compound & space group & case & method & remark & result & experiment \\
\hline
Zn3Mg & No. 194 & - & r2SCAN+SOC & - & volume 16 Å³ per atom & - \\
MgHg2Te3 & No. 119 & constrained to the CdHg2Te3 lattice & HISS & - & theoretical band gap 1.1 eV & - \\
Ti2PdAu & Fm-3m & - & RPA@r2SCAN & - & energy of formation -0.4 eV per atom & - \\
Y2MnNi3Ge4 & No. 21 & - & PBEsol & - & mean distance from Ni to its 4 nearest neighbours 2.331 Å & - \\
Na4TlI5 & Immm & - & vdW-DF3-opt1 & - & volume 35 Å³ per atom & - \\
GaAl2P3 & No. 156 & +2% uniaxial deformation along [0001] & PBEsol & without LO-TO splitting & top optical phonon 432 cm⁻¹ & - \\
hexagonal ZrO & P-62m & - & MACE-MPA-0 (machine-learned potential) & - & highest zone-centre vibration of the computed cell 525.3 cm⁻¹ & - \\
Na2Ag3F4Br & No. 8 & - & PBEsol & - & mean electron mass 0.44 electron masses & - \\
Au5Ni & No. 123 & - & PET-OMat-S (machine-learned potential) & - & shear modulus (Hill average) 17.45 GPa; Young's modulus (Hill average) 50.29 GPa; elastic constant C11 154.7 GPa; elastic constant C12 134.4 GPa; elastic constant C13 136.7 GPa; elastic constant C33 153.3 GPa & - \\
AuTaO3 & No. 167 & - & LDA+U & - & mean electron mass 0.44 electron masses & - \\
Y2ZnAl & No. 123 & - & RPA@r2SCAN & - & energy of formation -0.5 eV per atom & - \\
TiHf3Mo2C3 & P3m1 & - & MACE-MPA-0 (machine-learned potential) & without LO-TO splitting & top optical phonon 482 cm⁻¹ & - \\
Fe5Ni3 & No. 155 & - & PBEsol & - & lowest optical phonon at the zone centre (negative if imaginary) 104.4 cm⁻¹ & - \\
potassium azide (KN3) & No. 166 & +4.5% shear deformation between [1-100] and [11-20] & HSE06+BSE & doubtful: the k-points may have missed a band edge, or a crossing of bands & binding energy of the lowest direct exciton 4.064 eV & - \\
BiHBr2 & No. 194 & - & MS-PBEl & doubtful: it includes the strain energy of another functional's geometry & energy of formation -0.2 eV per atom & - \\
Si3Sn & No. 12 & - & BLYP & - & theoretical band gap 0.0 eV & - \\
barium trisulfide (BaS3) & No. 63 & - & M06-2X & - & theoretical band gap 3.9 eV & BaS3 (P-421m): band gap = 2.6 eV (film, 295 K, optical transmission) \\
InBN2 & P-4m2 & - & optB88-vdW & - & hole mass (harmonic mean over directions) 0.291 m_e & - \\
NaCu2PSe4 & No. 121 & - & PBEsol & - & hole mass (harmonic mean over directions) 0.731 m_e; highest zone-centre vibration of the computed cell 376.7 cm⁻¹ & - \\
L12 Pt3Al & - & - & MS2 & - & density of states within about 0.2 eV of the Fermi level 0.649 states/eV per atom; mean Fermi velocity 3.792 10⁵ m/s & - \\
HgSb2Se2Cl2 & C2/m & +0.8% biaxial strain in the (001) plane & PBEsol & - & theoretical band gap 0.7 eV & - \\
barium aluminum niobate (Ba2AlNbO6) & No. 225 & - & MACE-MPA-0+D3(BJ) (machine-learned potential) & - & lowest optical phonon at the zone centre (negative if imaginary) 134.6 cm⁻¹ & - \\
SrHOI & P63mc & - & PBEsol & - & volume 22 Å³ per atom & - \\
BeAg2GeTe3Se & P1 & - & PBEsol & without LO-TO splitting & top optical phonon 474 cm⁻¹ & - \\
Ga4NAs2Sb & No. 121 & at a pressure of 0.5 GPa & B1WC & - & volume 20 Å³ per atom & - \\
LuZr3 & No. 123 & - & r2SCAN & - & density of states within about 0.2 eV of the Fermi level 1.355 states/eV per atom; mean Fermi velocity 2.722 10⁵ m/s; Drude plasma energy (mean over directions) 4.011 eV; Drude plasma energy (in the basal plane) 4.022 eV; Drude plasma energy (along c) 3.989 eV; resistivity times mean free path, ρλ (mean over directions) 11.48 10⁻¹⁶ Ω m² & - \\
Sr2CdSb2 & No. 36 & -0.5% uniaxial deformation along [001] & PET-MAD-S 1.6 (machine-learned potential) & - & volume 34 Å³ per atom & - \\
HfZrO4 & P-4m2 & at 10 GPa & r2SCAN & - & lattice constant a 3.539 Å; lattice constant c 5.087 Å; density 8.697 g/cm³; mean distance to the nearest neighbour 2.061 Å; shortest distance from Zr to its first shell of neighbours 2.067 Å; longest distance from Zr to its first shell of neighbours 2.067 Å & - \\
VMoC & P31m & - & WC & - & energy of formation -0.4 eV per atom & - \\
AgMnCdAlO4 & No. 82 & - & PBEsol+SOC & - & net moment 0.6 μB per atom & - \\
corundum-type vanadium(III) oxide & - & - & LDA & - & density of states within about 0.2 eV of the Fermi level 0.709 states/eV per atom; spin polarisation near the Fermi level 56.62 %; largest spin moment on one atom 1.276 μB & ordered moment = 1.2 μB (for V) \\
Mg3CdS3Se & No. 8 & - & PBEsol & without LO-TO splitting & top optical phonon 339 cm⁻¹ & - \\